RuMoZr2 (P4/mmm, no. 123)
functional: DFT (r2SCAN)
average volume per atom: 17.9 Å³/atom

AgY8Ge3Te4 (R-3m, no. 166)
functional: r2SCAN+rVV10
average volume per atom: 27.4 Å³/atom

Lu6MoSb2 (P-62m)
functional: r2SCAN+rVV10
average volume per atom: 25.5 Å³/atom
experiment: volume = 25.83 Å³/atom (diffraction)

Sc2Co3Zn (R-3m)
functional: DFT (r2SCAN)
average volume per atom: 14.5 Å³/atom

Ru2PrB2 (Fddd, no. 70)
functional: DFT (r2SCAN)
average volume per atom: 14.9 Å³/atom

AlAu8Sc2 (Immm, no. 71)
functional: DFT (r2SCAN)
average volume per atom: 18.0 Å³/atom

Ir5MoNb4 (P4/mmm, no. 123)
functional: DFT (r2SCAN)
average volume per atom: 15.6 Å³/atom

Sn2Cu2ScY (P3m1, no. 156)
functional: DFT (r2SCAN)
average volume per atom: 20.3 Å³/atom

ordered Ba1.5Ca0.5Mg (P4/mmm, no. 123)
functional: DFT (r2SCAN)
average volume per atom: 46.2 Å³/atom

Pt5RhTi6 (C2/m, no. 12)
functional: DFT (r2SCAN)
average volume per atom: 15.3 Å³/atom

InNiCoHf (F-43m, no. 216)
functional: DFT (r2SCAN)
average volume per atom: 15.3 Å³/atom

TcPrBaN4 (P21/m, no. 11)
functional: DFT (r2SCAN)
average volume per atom: 18.2 Å³/atom

Ba3CrPu2O9 (P3m1)
functional: r2SCAN+U
average volume per atom: 15.2 Å³/atom

ordered MgTa0.25Nb0.75N2 (R-3m, no. 166)
functional: DFT (r2SCAN)
average volume per atom: 10.4 Å³/atom

MgGa12Al6 (R-3)
functional: DFT (r2SCAN)
average volume per atom: 17.1 Å³/atom

Al5TaTi6 (Cmmm, no. 65)
functional: DFT (r2SCAN)
average volume per atom: 16.3 Å³/atom